First-principles data

r²SCAN run on LiTaIrAl [F-43m] finished: volume = 14.4 Å³ per atom
PET-MAD-S 1.6 (machine-learned potential) run on α-cristobalite silica [#92] finished: volume = 14.4 Å³ per atom [observed: volume 14.35 Å³/atom (diffraction)]
SCAN+rVV10 run on ordered Mg0.8Zn0.2Te [#119] finished: volume = 32.2 Å³ per atom
r2SCAN+rVV10 run on CdMnSn [#129] (remark: not the ground state) finished: volume = 21.2 Å³ per atom
SevenNet-l3i5 (machine-learned potential) run on Rh2In2Sn [#164], -3% biaxial strain in the (0001) plane finished: volume = 19.6 Å³ per atom
PET-MAD-S 1.6 (machine-learned potential) run on VP2 [C2/m], -0.8% uniaxial strain along [001] finished: volume = 13.5 Å³ per atom
r²SCAN run on K2PtSb2 [#63] finished: volume = 32.9 Å³ per atom
OFR2 run on BaZn2Ni [#160] finished: volume = 21.8 Å³ per atom
GFN1-xTB (tight binding) run on GeSi2 [#164] finished: volume = 22.8 Å³ per atom
MACE-MPA-0 (machine-learned potential) run on BaIrSnO6 [P312] (remark: not the ground state) finished: volume = 16.5 Å³ per atom
PET-OMAD-S (machine-learned potential) run on Ge6SiC [#156], +0.75% biaxial strain in the (0001) plane finished: volume = 19.8 Å³ per atom
PBEsol run on Sc2Cu2S2TeSe [#8] finished: volume = 20.0 Å³ per atom
vdW-DF-cx run on AlB2N3 [Cm], -3% uniaxial strain along [100] finished: volume = 8.5 Å³ per atom
PBEsol run on Fe5Al4Si [#123], +3% biaxial strain in the (110) plane finished: volume = 11.7 Å³ per atom
PBEsol run on MoSTe [#216] finished: volume = 21.7 Å³ per atom
LDA run on Li2Sn2Se3 [#12] finished: volume = 22.3 Å³ per atom
PBEsol run on La2Y2PSbBi2 [#10], -2.4% biaxial strain in the (100) plane finished: volume = 29.4 Å³ per atom
N12 run on RhPdZnAl [P4mm], at 12 GPa finished: volume = 12.8 Å³ per atom
PBEsol+D4 run on AuAlSe2 [#122] finished: volume = 23.4 Å³ per atom
LDA run on cesium hexafluoroosmate(V) [#148], -3% uniaxial strain along [1-100] finished: volume = 14.6 Å³ per atom
SevenNet-l3i5 (machine-learned potential) run on SrTa2S5O [#8] finished: volume = 22.7 Å³ per atom
vdW-DF3-opt1 run on InGeAlTe3 [#156] finished: volume = 27.4 Å³ per atom
mBEEF run on ZrTaGa4Al6 [#121] (remark: doubtful: the cell isn't fully relaxed) finished: volume = 17.1 Å³ per atom
r²SCAN run on L12 TiPt3 [#221], -1% uniaxial strain along [111] finished: volume = 15.0 Å³ per atom [observed: unstrained TiPt3 (Pm-3m): volume 14.80 Å³/atom (diffraction)]
HSE06+D3(BJ) run on CdHg3O4 [Pm], -2% biaxial strain in the (010) plane finished: volume = 14.9 Å³ per atom
r²SCAN run on ZrAuCuIn [#216] finished: volume = 18.0 Å³ per atom
PBEsol run on Y2LuAlO [#123], at 10 GPa finished: volume = 18.2 Å³ per atom
MACE-MPA-0 (machine-learned potential) run on RhAuNi2Ge2 [#99] finished: volume = 14.1 Å³ per atom
LDA run on Pd3Hf [Pm-3m] finished: volume = 15.1 Å³ per atom [observed: Pd3Hf (P63/mmc): volume 15.57 Å³/atom (diffraction)]
HSE06 run on Ca3MgRh4N4 [#139] finished: volume = 15.3 Å³ per atom
r²SCAN run on BeMgZn2S4 [#111], -1% biaxial strain in the (100) plane finished: volume = 18.7 Å³ per atom
HSE06 run on VPtAl [#216] finished: volume = 16.5 Å³ per atom